We ran an optimally tuned hybrid with spin-orbit coupling on tetragonal Li4OBr2 (I4/mmm) and found that its calculated band gap is 7.33 eV. We ran r2SCAN, against HSE06's band edges on F at the O position in orthorhombic As2O5 and found that its donor energy level below the bottom of the conduction band is 0.66 eV and its deepest defect transition level, from the nearer of the VBM and CBM is 0.66 eV. When rhombohedral La6UO12 (R-3) is calculated with r²SCAN, the shear elastic modulus is 53 GPa and the modulus of elasticity in tension is 140 GPa. When Pd3Pt2 (I4/mmm) is calculated with GGA-PBEsol, the shear elastic modulus is 63 GPa and the modulus of elasticity in tension is 175 GPa. When SnSbTe3 (R-3) is calculated with HSE, the calculated Eg (direct) is 0.29 eV and the bandgap calculated with spin–orbit coupling (SOC) is 0.11 eV. We ran r²SCAN on the cubic FeGa4 (110) surface (Im-3m) and found that its E_surf is 1.13 J/m². We ran r²SCAN on monoclinic Ni3RuSi4 (Pm) and found that its E_f is -0.53 eV atom⁻¹. When hexagonal Hf6PtSn2 (P-62m) is calculated with r²SCAN, the bulk elastic modulus is 133 GPa. We ran r²SCAN on the (201) surface of Ca3Ga2Ge3 (Pnma) and found that its work function is 2.99 eV. We ran r²SCAN on tetragonal ZrNi4As2 (P4_2/mnm) and found that its bulk elastic modulus is 187 GPa. We ran r²SCAN on interstitial Li in NiPdSi2 (P21/m) and found that its binding energy of an extra lithium atom to the host lattice is -0.62 eV, its voltage on addition of one Li atom is -0.62 V, its change in cell volume induced by one extra lithium atom is 11.1 Å³ and its change in total cell magnetisation on addition of one lithium atom is 0.00 Bohr magnetons. When monoclinic Ag2HgSnSe3S (Cm) is calculated with the study of doping limits (r2SCAN+rVV10, against HSE06's band edges), the n-type Fermi-level pinning position below the conduction band edge is -0.11 eV and the p-type Fermi-level pinning energy above the valence-band maximum is 0.27 eV. When the (114) surface of Ta4WGeB2 (I4/mcm) is calculated with r²SCAN, the E_surf is 3.08 J/m². We ran r2SCAN+rVV10 on the (10-14) surface of Na2Ba2Mg15 (R-3m) and found that its E_surf is 0.77 J/m². When rhombohedral Ba3SeO6 (R-3) is calculated with r2SCAN+rVV10, the bulk elastic modulus is 111 GPa. We ran r2SCAN+U on hollandite-type MnO2 and found that its shear elastic modulus is 51 GPa and its modulus of elasticity in tension is 136 GPa. When monoclinic HgIn4Te3 (P2/c) is calculated with r2SCAN+rVV10 (remark: 66% if the elements aren't told apart), the largest {hkl} Wulff area fraction is 43 %. When monoclinic La3Pt8Ga3 (C2/m) is calculated with r²SCAN, the cell volume per atom is 19.6 Å³/atom. In experiments on SmBi (Fm-3m), the formation enthalpy is -215.9 kJ/mol (powder, 300 K, direct isoperibolic reaction calorimetry). We ran r2SCAN+rVV10 on cubic SmBi (Fm-3m) and found that its E_f is -1.19 eV atom⁻¹. When triclinic Li2Mn3O7 (P-1) is calculated with r²SCAN, the shear elastic modulus is 54 GPa and the modulus of elasticity in tension is 138 GPa. When the orthorhombic InV2O5 (110) surface (Cmcm) is calculated with r²SCAN, the E_surf is 1.03 J/m². When monoclinic Sn3GeO5 (P2_1) is calculated with the study of doping limits (r2SCAN, against HSE06's band edges), the p-type Fermi-level pinning energy above the valence-band maximum is 0.37 eV. We ran DD-r2SCANH with spin-orbit coupling on kesterite Ag2ZnGeS4 and found that its excess of the smallest direct bandgap over the fundamental bandgap at the DD-r2SCANH level is 0.00 eV. When monoclinic Sr2MnCl6 (P2_1/c) is calculated with r2SCAN+U+rVV10, the E_f is -2.45 eV atom⁻¹.